[PET-OMAD-S (machine-learned potential)] Al4AsP3 [P-43m]: bulk modulus B_0 = 79 GPa
[MACE-MPA-0 (machine-learned potential)] SnZnAg2Te4 [I-42m]: bulk modulus B_0 = 36 GPa
[DFT-PBE] NbV [Pm-3m]: bulk modulus B_0 = 172 GPa [lab value: NbV (alloy, Im-3m): bulk modulus = 153.8 GPa (from elastic constants measured by in-situ neutron diffraction)]
[DFT-r2SCAN] MoO2 [Fd-3m]: bulk modulus B_0 = 95 GPa
[PW91] HgCdS2 [P3m1]: bulk modulus B_0 = 64 GPa
[PET-OMat-S (machine-learned potential)] TaSi5C6 [P3m1] (remark: doubtful: the cell is unstable against strain in DFT): bulk modulus B_0 = 202 GPa
[DFT-r2SCAN] SnSi7 [P-43m]: bulk modulus B_0 = 87 GPa
[rigid-ion Morse (force field)] Zn2Mg3O5 [R-3m]: bulk modulus B_0 = 177 GPa
[SevenNet-l3i5 (machine-learned potential)] W2Zn3Mg3N8 [Pm]: bulk modulus B_0 = 121 GPa
[MACE-MPA-0 (machine-learned potential)] AlGa2P2Sb [P3m1]: bulk modulus B_0 = 67 GPa
[AM05] B2 AlIr [Pm-3m]: bulk modulus B_0 = 251 GPa
[rev-vdW-DF2] 2H-WS2: bulk modulus B_0 = 60 GPa [lab value: bulk modulus = 61 GPa]
[PET-OMat-S (machine-learned potential)] Al2GaN2As [Imm2]: bulk modulus B_0 = 123 GPa
[PET-OMAD-S (machine-learned potential)] GaInPSb [P3m1]: bulk modulus B_0 = 55 GPa
[MACE-MPA-0 (machine-learned potential)] PdPtS2 [Pmm2]: bulk modulus B_0 = 108 GPa
[DFT (LDA)] t-Te: bulk modulus B_0 = 44 GPa [lab value: bulk modulus = 23 GPa (298 K)]
[PET-OMAD-S (machine-learned potential)] Zn2SSe [P4/mmm]: bulk modulus B_0 = 86 GPa
[MACE-MPA-0 (machine-learned potential)] SnInCu9Sb [P4mm]: bulk modulus B_0 = 106 GPa
[MACE-MPA-0 (machine-learned potential)] ZnGeSi2P4 [I-4] (remark: doubtful: it relaxed to a cell whose proportions differ from the given one's by over 8%): bulk modulus B_0 = 63 GPa
[EAM (force field)] Ni7Pt5Fe4 [P-4m2]: bulk modulus B_0 = 192 GPa
[GFN1-xTB (tight binding)] HfTi5N6 [P2/m]: bulk modulus B_0 = 224 GPa
[MACE-MPA-0 (machine-learned potential)] TiMo3 [Pm-3n]: bulk modulus B_0 = 210 GPa
[DFT-PBE] GaSb [F-43m], on the lattice of InSb: bulk modulus B_0 = 14 GPa [lab value: unstrained GaSb (phase not stated): bulk modulus = 56.4 GPa (298 K, cubic, from single-crystal elastic constants)]
[GFN1-xTB (tight binding)] α-Ge, at 3 GPa: bulk modulus B_0 = 84 GPa [lab value: Ge (4-coordinated, Fd-3m) at ambient pressure: bulk modulus = 75 GPa]
[SevenNet-0 (machine-learned potential)] Ba2SnPbO6 [P4/mmm]: bulk modulus B_0 = 112 GPa
[DFT-PBEsol] Ga2InSb3 [I-4m2]: bulk modulus B_0 = 48 GPa
[DFT-PBEsol] Ga2Au [Fm-3m]: bulk modulus B_0 = 87 GPa
[GFN1-xTB (tight binding)] zinc-blende GaAs: bulk modulus B_0 = 56 GPa [lab value: bulk modulus = 78 GPa (single crystal, undoped, ultrasound)]
[MACE-MPA-0 (machine-learned potential)] WVTaC3 [Imm2]: bulk modulus B_0 = 334 GPa
[GFN1-xTB (tight binding)] SnGeSi4 [Imm2]: bulk modulus B_0 = 78 GPa
[DFT-PBEsol] fcc Pd: bulk modulus B_0 = 204 GPa [lab value: bulk modulus = 180.8 GPa (298 K, isothermal)]
[SevenNet-l3i5 (machine-learned potential)] Ta6CP5 [P2/m]: bulk modulus B_0 = 161 GPa